1. InGaSb2 (space group P3m1), +2% biaxial strain in the (0001) plane: PBEsol strain component in the direction normal to (0001) -1.049 %
2. Ta2Nb4AsP5 (space group Imm2): PET-MAD-S 1.6+D3(BJ) (machine-learned potential) Hill-averaged shear modulus GH 101.1 GPa, E_VRH 253.2 GPa, ν_VRH 0.252, polycrystalline longitudinal elastic wave velocity vl 6.031 km/s, transverse elastic wave velocity in the polycrystal 3.470 km/s, Debye temperature from elastic wave velocities 456.5 K
3. Sc6InN7 (space group Immm), 3 GPa: LDA mean atomic volume 11 Å³/atom
4. Mo3S4Se2, ultrathin sheet: PBE mean nearest-neighbor separation 2.439 Å, thickness excluding van der Waals radii 3.280 Å, a-axis length 5.588 Å, mean distance between the molybdenum site and the 6 closest atoms 2.456 Å
5. PtAs2 (space group Pnnm): PBE mean atomic volume 19 Å³/atom [observed: PtAs2 (Pa-3): volume = 17.70 Å³/atom (diffraction)]
6. GeCO4 (space group P4/nbm), in the PbCO4 lattice: PBE DOS within ~0.4 eV of EF 0.676 states/eV per atom
7. RuPbS4 (space group Cmmm), 2.5 GPa: PBE DOS within ~0.2 eV of EF 1.009 states/eV per atom
8. MgSnSSe (space group R3m): HSE06@PBE calculated band-gap energy 0.9 eV
9. Sn4ZnSe5 (space group I4/mmm): PBEsol mean atomic volume 25 Å³/atom
10. BiSbS3, ultrathin sheet: HSE06@PBE calculated band-gap energy 2.1 eV
11. Al3PAs2 (space group P3m1), (0001) in-plane biaxial strain of -2.4%: HSE06 calculated band-gap energy 1.9 eV
12. Y2MoCrO7 (space group Imma): PBE+U net spin moment 0.4 μB/atom
13. Ga2TeS (space group R-3m): PBEsol mean atomic volume 21 Å³/atom
14. Sc2InAlN4 (space group R3m), (0001) in-plane biaxial strain of +1.5%: PBEsol a-axis length 3.180 Å, unit cell dimension c 30.37 Å, crystal density 5.390 g/cc, mean nearest-neighbor separation 2.204 Å, distance from scandium to the closest atom in its first coordination shell 2.223 Å, longest Sc bond length in the first coordination shell 2.250 Å
15. ZrHf2SiO8 (space group Pm): r2SCAN E_form -3.5 eV atom⁻¹
16. Al3P2As (space group P3m1), [1-100], [11-20] shear strain component = +2.25%: LDA mean nearest-neighbor separation 2.363 Å, distance from phosphorus to the closest atom in its first coordination shell 2.353 Å, longest P bond length in the first coordination shell 2.379 Å
17. Al2O3 (space group R-3), +2% uniaxial strain along [0001], other dimensions held: MACE-MPA-0+D3(BJ) (machine-learned potential) E_strain 3.498 meV per atom, tension-positive uniaxial stress 6.195 GPa
18. HfZrO4 (space group P-4m2), +1.6% uniaxial strain along [110]: WC electron band mass 0.84 m_e
19. Ge4Sn (space group C2/m): PBEsol calculated band-gap energy 0.0 eV
20. TaNbO5 (space group P21/m), (001) in-plane biaxial strain of +3%, no out-of-plane cell relaxation: PET-OMAD-S (machine-learned potential) E_strain 36.12 meV per atom, mean in-plane normal stress in the tension-positive convention 13.43 GPa
21. LiCuS (space group F-43m): PBEsol+D3(BJ) min. optical phonon freq. at Γ (imag. as negative) 210.3 cm^-1
22. moschelite (HgI) (space group I4/mmm): r²SCAN+D4 mean atomic volume 36 Å³/atom [observed: volume = 34.92 Å³/atom (150 K, diffraction)]
23. periclase (MgO): PBE calculated band-gap energy 4.5 eV [observed: band gap = 7.7 eV (approximate)]
24. In3AsSb2 (space group I-4m2), (001) in-plane biaxial strain of +1.5%: PET-MAD-S 1.6 (machine-learned potential) min. optical phonon freq. at Γ (imag. as negative) 42.47 cm^-1
25. TaSbS5 (space group I4mm): PBE E_form -0.2 eV atom⁻¹
26. TaWSSe3 (space group P3m1), (11-20) in-plane biaxial strain of -3.6%, no out-of-plane cell relaxation: rVV10 DOS within ~0.2 eV of EF 0.424 states/eV per atom, E_strain 24.85 meV per atom, mean in-plane normal stress in the tension-positive convention -5.683 GPa
27. GaB3N3P (space group Pmm2): PET-OMat-S+D3(BJ) (machine-learned potential) E_form -0.4 eV atom⁻¹
28. Pb2ZrSnO6 (space group Fm-3m): PBEsol crystal density 8.634 g/cc, mean nearest-neighbor separation 2.217 Å, a-axis length 8.214 Å, mean distance between the lead site and the 12 closest atoms 2.904 Å
29. Mg2GeSiO6 (space group Cc): HSEsol calculated minimum direct band gap 5.511 eV
30. K4ZnBiAs (space group R3m): r2SCAN calculated band-gap energy 0.9 eV
31. MoFe2Al (space group Fm-3m): PBEsol crystal density 8.065 g/cc, mean nearest-neighbor separation 2.503 Å, a-axis length 5.781 Å, mean distance between the molybdenum site and the 8 closest atoms 2.503 Å
32. YNbO4 (space group P2/c), relaxed from the Pc structure: HSE06@PBE calculated minimum direct band gap 5.774 eV [observed: YNbO4 (C2/c): band gap = 4.4 eV (transmittance)]